Calculated properties

We ran DFT-r2SCAN on HfTiO4 (hafnium titanate) in Pmn21 (at 20 GPa) and found that its volume per atom is 10.5 Å^3/atom. When Ni2PI in Cm (+3.6% biaxial strain in the (001) plane) is calculated with DFT-PBE, the calculated bandgap energy is 0.00 eV. We ran r2SCAN+D3(BJ) on MoSSe in P-6m2 (P-6m2 order with 30% unlike pairs) and found that its volume per atom is 19.1 Å^3/atom. When ScTaInC (scandium tantalum indium carbide) in P3m1 (P3m1 order with 33% unlike pairs) is calculated with DFT-PBE (remark: doubtful: it includes the strain energy of another functional's geometry), the formation energy is -0.58 eV per atom. We ran PET-MAD-S 1.6 (machine-learned potential) on BiTe (bismuth monotelluride) in Fm-3m (remark: doubtful: it includes the strain energy of another functional's geometry) and found that its formation energy is -0.07 eV per atom. In experiments on BiTe (P-3m1), the formation enthalpy is -34 kJ/mol (298 K, EMF of concentration cells). We ran SCAN on ScNbO4 (scandium orthoniobate) in P-4m2 and found that its volume per atom is 10.5 Å^3/atom. When a sheet of WSe2 (+6% uniaxial strain in its plane, at right angles to a shortest lattice vector) is calculated with DFT-HSE06, the calculated bandgap energy is 0.00 eV. We ran WC on wurtzite InP in P63mc (-1% biaxial strain in the (11-20) plane) and found that its calculated minimum direct energy gap is 0.660 eV. In the lab, InP (P63mc) shows a band gap of 1.42 eV (nanostructure, 300 K, photoluminescence). When K3MgCo2F9 (potassium magnesium cobalt fluoride) in P4/mmm is calculated with DFT-r2SCAN, the highest spin magnetic moment among all atomic sites is 2.770 μB. We ran PBEsol+U on SnOS in P4/nmm and found that its average DOS within approximately ±0.2 eV of the Fermi level is 0.445 states/eV per atom. We ran PET-MAD-S 1.6 (machine-learned potential) on GaAl4As5 (gallium aluminum arsenide) in R3m (+2.4% biaxial strain in the (0001) plane) and found that its volume per atom is 23.8 Å^3/atom. We ran MACE-MPA-0 (machine-learned potential) on CoFe in R-3m and found that its formation energy is 0.05 eV per atom. When alpha-manganous sulfate (+0.75% biaxial strain in the (100) plane) is calculated with DFT-PBE, the electron band mass is 2.00 m_e. When the Ba-La-Au compound BaLaAu10 in Pmmm is calculated with PBEsol+D3(BJ), the calculated bandgap energy is 0.00 eV. We ran SCAN on half-Heusler MnPdSb (no spin) (remark: doubtful: it includes the strain energy of another functional's geometry) and found that its energy relative to the FM-initialized state is 3145 meV per Mn atom. We ran DFT-PBEsol on SnZrTi2O8 in P-4m2 (remark: doubtful) and found that its hole effective mass m_h* harmonically averaged over directions is 2.089 m_e. When MgY2NiAg in Cmmm (+3% biaxial strain in the (100) plane) is calculated with DFT-PBEsol (remark: doubtful), the average DOS within approximately ±0.2 eV of the Fermi level is 0.795 states/eV per atom. We ran DFT (LDA) on CsI in Fm-3m and found that its ε(0) is 5.1. In experiments on CsI (Pm-3m), the static permittivity is 6.54 (290 K). We ran DFT-PBE on NbMoS2Se2 in P3m1 (remark: doubtful: it includes the strain energy of another functional's geometry) and found that its formation energy is -0.83 eV per atom. When SnGe3Se4 in Cm is calculated with DFT-PBEsol, the formation energy is -0.29 eV per atom. When Ni2Zn2Nb2O9 (nickel zinc niobium oxide) in P-3c1 is calculated with PBE+U, the formation energy is -2.21 eV per atom. When Gd4NSe3Cl3 in P63mc is calculated with PBE+U, the highest spin magnetic moment among all atomic sites is 6.870 μB. When GeSiN2O in P21 (-1.2% biaxial strain in the (001) plane) is calculated with DFT-PBE, the volume per atom is 12.9 Å^3/atom. When PbSnO2 (lead tin oxide) in P4mm (+1% uniaxial strain along [001]) is calculated with HSE06@PBE, the calculated minimum direct energy gap is 2.434 eV.